First-principles data

As measured, GaP (F-43m) has a volume of 20.24 Å³/atom (diffraction).
Q: What does PET-MAD-S 1.6 (machine-learned potential) give for gallium phosphide (space group P$\bar{6}$m2, #187)?
A: The mean atomic volume is 17.4 Å^3/atom.

Q: What does GGA-PBE give for Mg$_{2}$AsI (space group R3m, #160) (at a pressure of 2 GPa)?
A: The calculated minimum vertical band gap is 0.838 eV.